With r2SCAN, we obtain for LaInGaAl2 (Cmcm) a volume of 22.3 Å^3/atom. Calculations on monoclinic Ag2CO3 (P21/m, monoclinic) (biaxial ε_∥ = -0.75%, (010) plane) with HSE06 yield a volume of 13.6 Å^3/atom. Measurements on unstrained Ag2CO3 (P21/m) find a volume of 12.57 Å³/atom (diffraction). Calculations on InGaAsSb (I212121) with MS1 yield a volume of 28.8 Å^3/atom. Calculations on SnPbGe4S2Te4 (Cm) (+1.5% biaxial strain in the (001) plane) with PET-OMAD-S (machine-learned potential) yield a volume of 26.1 Å^3/atom. Calculations on orthorhombic AgCo2Zr2 (Immm, orthorhombic) (biaxial ε_∥ = -1.5%, (001) plane) with PET-OMat-S (machine-learned potential) yield a volume of 16.4 Å^3/atom. With PBEsol+D3(BJ), we obtain for cubic CaCdCu4 (F-43m, cubic) a volume of 14.4 Å^3/atom. Calculations on tetragonal As6GaHf4Pb (I-42m, tetragonal) with HSE06 yield a volume of 19.6 Å^3/atom. With PBEsol, we obtain for tetragonal SiTaTi (I4/mmm, tetragonal) a volume of 15.3 Å^3/atom. With BLYP, we obtain for hexagonal As2CuPdSr2 (P-6m2, hexagonal) a volume of 24.8 Å^3/atom. With PET-OMat-S (machine-learned potential), we obtain for TiCoGe (P-62m) (+3.6% biaxial strain in the (0001) plane) a volume of 14.1 Å^3/atom. With optB88-vdW, we obtain for fluorite-type CoSi2 a volume of 12.9 Å^3/atom. In the lab, CoSi2 (Fm-3m) shows a volume of 12.87 Å³/atom (diffraction). With r2SCAN+rVV10, we obtain for monoclinic SSe3Zr2 (C2/m, monoclinic) a volume of 25.1 Å^3/atom. With r2SCAN, we obtain for hexagonal GaPtV (P63/mmc, hexagonal) (remark: not the ground state; doubtful) a volume of 14.3 Å^3/atom. With MACE-MPA-0 (machine-learned potential), we obtain for orthorhombic CrNb3 (Immm, orthorhombic) a volume of 16.4 Å^3/atom. With PBEsol, we obtain for orthorhombic HgS2Zn (Pmn21, orthorhombic) (biaxial ε_∥ = +0.75%, (001) plane) a volume of 23.1 Å^3/atom. With r2SCAN, we obtain for Ba2AlIn3Se4Te4 (Pm) a volume of 35.2 Å^3/atom.